{"compound": "Al1 V2 Zn2", "space_group": "P1", "method": "HISS", "theoretical bandgap [eV]": 0.00}
{"compound": "AlN", "space_group": "F-43m", "method": "HSEsol", "V/N [Å³/atom]": 10.3, "expt.": "AlN (P63mc): volume 10.43 Å³/atom (diffraction)"}
{"compound": "As3 Cs2 Mg4 Na2 P1", "space_group": "I4mm", "system": "at 2 GPa", "method": "HSE12s", "theoretical minimum direct energy gap [eV]": 1.678}
{"compound": "stannite Cu₂CdSnTe₄", "method": "r2SCAN", "lowest q = 0 optical phonon frequency ν_opt (minus sign if imaginary) [cm^-1]": 44.07}
{"compound": "Ag1 La1 O1 Se1", "space_group": "P4/nmm", "system": "-1% uniaxial strain along [001]", "method": "r2SCAN+D3(BJ)-ATM", "remark": "without LO-TO splitting", "highest Γ-point phonon frequency [cm^-1]": 438}
{"compound": "Mo1 N1 V2", "space_group": "C2/m", "method": "PBEsol", "lowest q = 0 optical phonon frequency ν_opt (minus sign if imaginary) [cm^-1]": 181.6, "e-ph coupling constant": 0.643, "electronic mean free path ℓ at 300 K [nm]": 3.307}
{"compound": "SrCaW2O8", "space_group": "I-4", "method": "PBEsol", "Hill-averaged shear modulus GH [GPa]": 32.50, "E_VRH [GPa]": 85.32, "highest Gamma-point phonon wavenumber of the calculated cell [cm^-1]": 913.3, "E_mix (ref. SrWO₄ and CaWO₄, both I41/a) [meV per atom]": 7.642, "polycrystalline Poisson's ratio ν (Hill average)": 0.312, "polycrystalline longitudinal sound velocity [km/s]": 4.336}
{"compound": "Al1 As1 Ga1 In2 Sb3", "space_group": "P1", "system": "-2% biaxial strain in the (001) plane", "method": "LDA", "theoretical minimum direct energy gap [eV]": 0.239}